First-principles data

Crystal	Symmetry	System	Functional	V/N [Å^3/atom]	lab value
Ba2YAsO6	Fm-3m	-	GGA-PBEsol	13.6	-
Sr$_2$HgSn	Fm-3m	-	r²SCAN+rVV10	32.0	-
Nd3Y(BO3)4	Pm	-	r²SCAN	11.5	-
ZrTiS$_4$	P2/m	-	r²SCAN+D4	21.3	-
BaSr	Cmmm	-	r²SCAN	60.0	-
BaAg$_2$Ge$_2$	I4/mmm	-	GGA-PBEsol	22.1	volume 22.42 Å³/atom (diffraction)
NaBe$_2$P$_2$	P-3m1	-	r²SCAN	15.7	-
K$_3$SrPd	P-3m1	-	r²SCAN+rVV10	55.9	-
BaCa$_2$I$_6$	P-31m	-	r²SCAN+rVV10	44.9	-
NaTiON	Pmmn	no spin	r²SCAN	12.8	-
PbCN$_2$	C2/m	-	r²SCAN	17.0	PbCN2 (Pna21): volume 15.75 Å³/atom (diffraction)
NaBeH3	Pnma	-	HSE	10.3	-